First-principles data

compound  space group  case  observed  method  cell volume per atom [A^3/atom]
Al₄NiRh₃  No. 123  -  -  BEEF-vdW  13
solid hydrogen peroxide (HO)  -  6 GPa  HO (P41212) at ambient pressure: volume 8.24 Å³/atom (diffraction)  MACE-MPA-0+D3(BJ) (machine-learned potential)  7
AlPd₃  No. 194  -  -  hybrid DFT (HSE06)  15
GaLiPbZn₂  No. 119  -  -  hybrid DFT (HSE06)  22
CrCuO₂  No. 63  -  CrCuO2 (R-3m): volume 10.91 Å³/atom (diffraction)  DFT (r2SCAN)  11
AgTi₄Zn  No. 123  -  -  DFT (r2SCAN)  17
Co₂Ni₂SnY  No. 65  -  -  rVV10  16
InLiSe₃Zr  No. 11  -  -  hybrid DFT (HSE06)  25
Mg2Hg2Se3Te  P3m1  -  -  AM05  30
Al4N2PSb  Pm  +1.5% uniaxial strain along [001]  -  DFT (LDA)  16
In2Ga3P2Sb3  R3m  -  -  PET-OMAD-S (machine-learned potential)  27
GaAl2P2As  I-4m2  +4.5% biaxial strain in the (001) plane  -  DFT (PBEsol)  22
orthorhombic Sb₂Se₃  No. 62  -1% (100) biaxial strain  unstrained Sb2Se3 (Pnma): volume 27.09 Å³/atom (diffraction)  HSE06+D3  27
Ca₂Cd₃Se₆Sr  No. 5  -  -  MS-B86bl  26
BiBrCa₄Te₂  No. 139  -  -  DFT (PBEsol)  31
Ba6ZrSe8  Fm-3m  -  -  DFT (PBEsol)  35
AuCuSr₂  No. 225  -  -  DFT (r2SCAN)  27
CTaTi  No. 59  -  -  DFT (r2SCAN)  13
F₆NbZn  No. 149  20 GPa  -  DFT (r2SCAN)  10
GaNaO₄Pb  No. 82  -  -  DFT (r2SCAN)  17
Cd4S3Se  Pmm2  -  -  Stillinger-Weber (force field)  26
PdPtTa₂  No. 65  +1% (001) biaxial strain  -  hybrid DFT (HSE06)  16
ordered Mg₀.₅Cd₀.₅O  No. 160  -  -  SOGGA  14
Ba₂O₅Y₂  No. 12  -3% uniaxial deformation along [100]  -  DFT (PBEsol)  17